Computed values

body-centered cubic strontium
functional: r2SCAN meta-GGA
V/N: 55.7 Å³/atom
experiment: Sr (Fm-3m): volume 56.32 Å³/atom (diffraction)

trigonal Al5GaAs4Sb2 [P3m1], V_Sb^{0} (site 1 of 2), 48-atom simulation cell, with respect to the elemental phases
functional: SCAN+rVV10
remark: doubtful: it includes the strain energy of another functional's geometry
formation enthalpy: 3.12 eV

(110) tetragonal NiTiZr2 surface [P4mm], 6.5 Å slab
functional: r2SCAN meta-GGA
surface energy σ: 1.70 J m⁻²

orthorhombic PtTa5 [Cmmm]
functional: DFT (PBEsol)
density of states N(E) averaged over approximately E_F ± 0.4 eV: 0.817 states/eV per atom

monoclinic Sn8In4Cu2AuPd [C2/m]
functional: r2SCAN meta-GGA
density of states N(E) averaged over approximately E_F ± 0.4 eV: 0.434 states/eV per atom
enthalpy of mixing ΔH_mix from the P2/m end members AuCuIn2Sn4 and PdCuIn2Sn4: -0.219 meV/atom

(11-20) rhombohedral Sr2AsCl surface [R-3m], 6.7 Å slab
functional: HISS
electron affinity χ: 2.61 eV

hexagonal Ni4CeB [P6/mmm], V_B^{0}, 36-atom host supercell
functional: DFT (PBEsol)
density of states N(E) averaged over approximately E_F ± 0.4 eV: 1.317 states/eV per atom

Mg2Rh3In [P4/mmm], (110) surface, 4.4 Å film
functional: HSE06 hybrid DFT
calculated band gap: 0.00 eV

Ti2ZnAl [P4/mmm], (110) surface, 5.9 Å film
functional: DFT-LDA
remark: doubtful: it includes the strain energy of another functional's geometry
surface energy σ: 2.20 J m⁻²

triclinic antimony trisulfide [P-1], two-dimensional (2D) nanosheet, 1-layer slab
functional: MVS
ionization potential (IP): 5.97 eV

rhombohedral Pb4S2SeTe [R-3m]
functional: r2SCAN meta-GGA
ΔH_f: -0.63 eV per atom

(101) tetragonal Sn4Fe surface [P4/mcc], 8.5 Å slab
functional: DFT (PBEsol)
work function Φ: 4.18 eV

B1 plutonium monoselenide
functional: rVV10
V/N: 26.3 Å³/atom
experiment: volume 24.05 Å³/atom (diffraction)

wurtzite-stannite SnHgAg2Se4
functional: HISS+SOC
calculated widest DOS gap near the Fermi level E_F: 0.845 eV
calculated HOMO-LUMO energy gap ΔE_HL: 0.845 eV

Sr2Au4Ga3Ge [C222], Zn substituting for Ga (4-fold site), 1 in 9
functional: DFT (PBEsol)
remark: doubtful: it relaxed to a cell whose proportions differ from the given one's by over 8%
density of states N(E) averaged over approximately E_F ± 0.4 eV: 0.411 states/eV per atom

tetragonal CoMoTa2 [P4/mmm]
functional: DFT (PBEsol)
lowest optical-branch frequency at the BZ center (negative for an imaginary mode): 87.29 cm-1